DFT results

HSEsol gives Ti3SiB in Cmcm (at 2 GPa) a calculated band gap Eg of 0.00 eV.
RPA@r2SCAN gives GaSH in Amm2 a formation enthalpy of -0.32 eV/atom.
When unstrained Ta3Au (Cr3Si type, Pm-3n) is measured, a = 5.222 Å. r²SCAN gives A15 Ta3Au (-2% biaxial strain in the (111) plane) a unit-cell edge length a of 5.195 Å, a crystallographic density Dx of 17.55 g/cc, an avg. NN distance rNN of 2.670 Å, a shortest bond length from Ta to its first coordination sphere of 2.598 Å, a longest Ta bond length in the first coordination shell of 3.283 Å and an out-of-plane strain normal to (111) of 2.754 %.
DFT-LDA predicts that C7H3ClN2O2 in P-1 (at 3 GPa) (remark: doubtful) has a directionally averaged hole effective mass (harmonic mean) of 2.687 m_e.
BEEF-vdW gives NiSeS in P213 a V/N of 16.7 Å^3/atom.
GGA-PBEsol gives MgHg3Se4 in Pc (+1% uniaxial strain along [001]) a V/N of 28.3 Å^3/atom.
HSE gives SnPt2S4Se2 in P3m1 a calculated band gap Eg of 1.15 eV.
GGA-PBEsol predicts that Ca2IrNi3P4 in P-4m2 (at 8 GPa) has a V/N of 13.7 Å^3/atom.
In the lab, unstrained TiO2 (anatase, I41/amd) shows a hole mass of 0.8 m_e (298 K). r²SCAN predicts that titanium dioxide(B) (+0.5% uniaxial strain along [100]) (remark: doubtful) has a directionally averaged hole effective mass (harmonic mean) of 3.850 m_e.
r²SCAN gives MnPtNi2 in P4/mmm (at 2.5 GPa) a unit-cell edge length a of 3.674 Å, a unit-cell parameter c of 3.672 Å, a crystallographic density Dx of 12.31 g/cc, an avg. NN distance rNN of 2.597 Å and a mean Ni-site bond distance (CN = 12) of 2.597 Å.
HSE gives Ti4ZnSiC2 in P-6m2 a calculated band gap Eg of 0.00 eV.
HSE gives Mg4IrPtAl2 in P-6m2 a calculated band gap Eg of 0.00 eV.
AM05 predicts that IrRhZnAl in P4222 (remark: doubtful: it includes the strain energy of another functional's geometry) has a formation enthalpy of -0.67 eV/atom.
r²SCAN predicts that Rb2LiAsF6 in Fm-3m has a formation enthalpy of -2.71 eV/atom.
As measured, ScTe (P63/mmc) has a volume of 24.71 Å³/atom (293 K, diffraction). HSE gives scandium monotelluride in P63/mmc a V/N of 25.0 Å^3/atom.
HSE gives Ba6MgPbO2 in Fm-3m (+1% biaxial strain in the (001) plane) a V/N of 34.2 Å^3/atom.
BEEF-vdW gives Al3MoC4 in R-3m a formation enthalpy of 0.26 eV/atom.
PBEsol+DMFT gives RbMnTe2 in I-4m2 a highest long-lived on-site d-electron moment in the paramagnetic (PM) phase of 3.779 μB and a largest instantaneous d-shell magnetic moment of 3.919 μB.
GGA-PBEsol predicts that BeZn3Se4 in P-43m has a V/N of 20.9 Å^3/atom.
DFT-LDA predicts that Ca3PBrCl2 in P4/mmm has a calculated minimum vertical band gap of 1.537 eV.
r²SCAN predicts that Sc8Pt4Cu2ZnCd in P2/m has a D(E) averaged from about 0.4 eV below to about 0.4 eV above EF of 0.582 states/eV per atom.
DFT-LDA predicts that C10H6Br2AgI4N2 in P-1 has a calculated band gap Eg of 0.00 eV.
PBEsol+SOC predicts that In3Se in I4/mmm (remark: doubtful: it includes the strain energy of another functional's geometry) has a formation enthalpy of -0.10 eV/atom.
HSE gives HfV2Se6 in C2/m (on the lattice of HfPt2Se6) a highest spin magnetic moment among all atomic sites of 1.467 μB.